DFT results

We ran r2SCAN on rhombohedral Mn2Sr3O8 [R-3m] and found that its elastic shear modulus is 40 GPa and its E-modulus is 105 GPa. We ran r2SCAN on hexagonal Zr6Si2B [P-62m] and found that its elastic shear modulus is 80 GPa and its E-modulus is 199 GPa. When cubic Y3AsTe3 [I4_132] is calculated with r²SCAN+rVV10, the elastic shear modulus is 32 GPa and the E-modulus is 78 GPa. When alpha-quartz SiO2 is calculated with r²SCAN+rVV10, the elastic shear modulus is 45 GPa and the E-modulus is 100 GPa. Experimentally, it has a shear modulus of 45 GPa (quartz, isotropic polycrystalline average) and a Young's modulus of 95.6 GPa (single crystal, Hill average of measured single-crystal constants). We ran r2SCAN on trigonal TaTi29N31 [P3m1] and found that its elastic shear modulus is 196 GPa and its E-modulus is 481 GPa. We ran r2SCAN on orthorhombic Ir5Fe3 [Cmmm] and found that its elastic shear modulus is 140 GPa and its E-modulus is 360 GPa. We ran r2SCAN on tetragonal CuNi2Si [P4/mmm] and found that its elastic shear modulus is 57.8 GPa and its E-modulus is 158 GPa. We ran r²SCAN+rVV10 on rhombohedral Cd2P2Se6 [R-3] and found that its elastic shear modulus is 16.2 GPa and its E-modulus is 40.7 GPa. We ran r2SCAN on D019 Fe3Sn [P63/mmc] and found that its elastic shear modulus is 51 GPa and its E-modulus is 134 GPa. We ran r2SCAN on monoclinic ReSc4Lu2N8 [C2/m] and found that its elastic shear modulus is 140 GPa and its E-modulus is 337 GPa. When rhombohedral Th2N2ClF [R-3m] is calculated with r²SCAN+rVV10, the elastic shear modulus is 34 GPa and the E-modulus is 89 GPa. When Li7BiSe2 [Ibam] is calculated with r2SCAN, the elastic shear modulus is 26 GPa and the E-modulus is 60 GPa. We ran r2SCAN on LaBe12Si [Fm-3c] and found that its elastic shear modulus is 112 GPa and its E-modulus is 250 GPa. When CaBiZnVO6 [P21/m] is calculated with r2SCAN, the elastic shear modulus is 32 GPa and the E-modulus is 86 GPa. We ran r²SCAN+U on monoclinic MnCaGeO4 [P2_1/c] and found that its elastic shear modulus is 39 GPa and its E-modulus is 105 GPa. We ran r2SCAN on orthorhombic FeTiB6 [Pmn2_1] and found that its elastic shear modulus is 229 GPa and its E-modulus is 535 GPa. We ran r2SCAN on RbNa2 [Fd-3m] and found that its elastic shear modulus is 3 GPa and its E-modulus is 7 GPa. When orthorhombic Ni2HfY [Amm2] is calculated with r2SCAN, the elastic shear modulus is 33 GPa and the E-modulus is 90 GPa. We ran r2SCAN on NbIr [P4/mmm] and found that its elastic shear modulus is 109 GPa and its E-modulus is 290 GPa. Measurements on it find a Young's modulus of 268 GPa (L1_0). When monoclinic BeK2SiS4 [P2/c] is calculated with r2SCAN, the elastic shear modulus is 11 GPa and the E-modulus is 27 GPa. When tetragonal VBiO4 [I4_1/acd] is calculated with r2SCAN, the elastic shear modulus is 30 GPa and the E-modulus is 79 GPa. When rhombohedral ordered Hf0.75Zr0.25C [R-3m] is calculated with r2SCAN, the elastic shear modulus is 189 GPa and the E-modulus is 449 GPa. We ran r2SCAN on tetragonal Pt2Fe5 [I4/mmm] and found that its elastic shear modulus is 53 GPa and its E-modulus is 146 GPa. We ran r2SCAN on delafossite InAgO2 and found that its elastic shear modulus is 32 GPa and its E-modulus is 88 GPa. When trigonal Al2O [P-3m1] is calculated with r²SCAN+rVV10, the elastic shear modulus is 69 GPa and the E-modulus is 176 GPa. When cubic IrFe3 [Fm-3m] is calculated with r2SCAN, the elastic shear modulus is 94 GPa and the E-modulus is 247 GPa. When tetragonal Ca2NF [I4_1/amd] is calculated with r2SCAN, the elastic shear modulus is 54 GPa and the E-modulus is 130 GPa. When monoclinic Ti2HfKN4 [P2_1/m] is calculated with r2SCAN, the elastic shear modulus is 108 GPa and the E-modulus is 268 GPa. We ran r2SCAN on CsRbSi2Te4 [Fmm2] and found that its elastic shear modulus is 5 GPa and its E-modulus is 13 GPa. When tetragonal Ca2SrSiO5 [P-4c2] is calculated with r2SCAN, the elastic shear modulus is 45 GPa and the E-modulus is 109 GPa. When PbBiCrO4 [P42/m] is calculated with r2SCAN, the elastic shear modulus is 18 GPa and the E-modulus is 49 GPa. When trigonal TiZr2C2 [P-3m1] is calculated with r²SCAN+rVV10, the elastic shear modulus is 56 GPa and the E-modulus is 150 GPa.